DFT results

Within HSE06@PBE, Cs3TaNb2O9 (Cmmm) is found to have a calculated min. direct gap of 3.176 eV.
Hf4Zr3Sn (Pmm2) (-0.5% uniaxial deformation along [010]) was studied in PBE, where its density of states within about 0.2 eV of the Fermi energy equals 0.921 states/eV per atom, its elastic strain energy equals 0.244 meV atom⁻¹ and its uniaxial stress (tension positive) equals -0.759 GPa.
Within PBE, Mn8Fe5Ni3 (P4/mmm) is found to have a formation energy of 0.10 eV/atom.
WMoCuAl5 (P4/mmm) was studied in LDA, where its cell volume per atom equals 14.1 Å3/atom.
hexagonal close-packed Re (+1.5% equibiaxial strain in (0001)) was studied in PET-OMAD-S (machine-learned potential), where its cell volume per atom equals 14.8 Å3/atom. In experiments on unstrained Re (P63/mmc), the volume is 14.71 Å³/atom (diffraction).
hcp Rh (at a pressure of 4.5 GPa) was studied in r2SCAN, where its density of states within about 0.2 eV of the Fermi energy equals 1.592 states/eV per atom and its average Fermi velocity equals 3.981 10⁵ m/s.
Within PET-OMat-S (machine-learned potential), a sheet of Pt3Te2 (+1% biaxial strain in its plane) is found to have an elastic strain energy of 3.051 meV atom⁻¹ and an avg. in-plane σ2D (tension > 0) of 1.898 N/m.
ordered Cd0.8Zn0.2Se (Imm2) was studied in r2SCAN, where its direction-averaged hole mass mh (harmonic mean) equals 0.246 m₀.
Within PBEsol, rutile HfO2 (P4_2/mnm) (remark: doubtful) is found to have an energy relative to the fluorite phase of -13.01 meV atom⁻¹.
Within r2SCAN, WO3 (P-42_1m) is found to have a lowest q = 0 optical phonon frequency ν_opt (minus sign if imaginary) of -54.24 cm^-1.
Within PET-OMat-S (machine-learned potential), TaAl (P4/mmm) is found to have a polycrystalline shear modulus in the Voigt-Reuss-Hill approximation of 53.29 GPa, an isotropic Young's modulus in the Voigt–Reuss–Hill (VRH) scheme of 143.2 GPa, a C11 of 333.4 GPa, a C12 of 19.18 GPa, a C13 of 108.5 GPa and a C33 of 236.4 GPa.
Within PET-MAD-S 1.6 (machine-learned potential), Y2O3 (R-3c) (remark: without LO-TO splitting) is found to have a highest Γ-point phonon frequency of 581 cm^-1. In the lab, Y2O3 (Ia-3) shows a highest zone-centre phonon of 592 cm⁻¹ (powder, Raman).